crystal & space group & system & functional & result & measured \\
\hline
MgPt3O6 & Cmmm & - & HSE06 & magnetization M 0.00 μ_B/atom & - \\
Pb$_{3}$MgNb$_{2}$O$_{9}$ (lead magnesium niobate) & #164 & gap: HSE06, wavelength: 589, thickness: 500 & an independent-particle absorption spectrum with spin-orbit coupling (PBE, with HSE06's shift) & constringence including spin-orbit effects 14.7 & - \\
Li2Nb3Si4 & Amm2 & - & r²SCAN & calculated band gap 0.00 eV & - \\
alpha-BiI & C2/m & - & HSE06 & calculated E$_{g}$^dir 1.22 eV & band gap = 0.17 eV (roughly, a direct gap, at 80 K, by angle-resolved photoemission, on a single crystal) \\